Simulation summary

PBE gives FePt3Co2 in Pmmm a V/N of 13.7 Å3/atom.

revPBE gives Co3PdPt3 in R3 a V/N of 14.1 Å3/atom.

PBE gives alpha-MnS in Fm-3m (remark: not the ground state) a V/N of 16.5 Å3/atom. In the lab, it shows a volume of 17.82 Å³/atom (diffraction).

PET-OMat-S (machine-learned potential) predicts that NiPt₂Si₄Ti in Pm has a V/N of 14.7 Å3/atom.

PET-OMat-S (machine-learned potential) gives GeSi₅Sn₂ in Cmm2 a V/N of 24.2 Å3/atom.

PBEsol gives CrMo₇N₈ in Pmm2 (+2.4% biaxial strain parallel to (001)) a V/N of 9.9 Å3/atom.

MACE-MPA-0 (machine-learned potential) predicts that BiNa₂O₆Sb in R3 (-1% biaxial strain parallel to (0001)) has a V/N of 14.0 Å3/atom.

PBE gives calcite-type VBO3 in R-3c (+1% biaxial strain in the (0001) plane) a V/N of 9.2 Å3/atom. As measured, unstrained VBO3 (R-3c) has a volume of 8.64 Å³/atom (diffraction).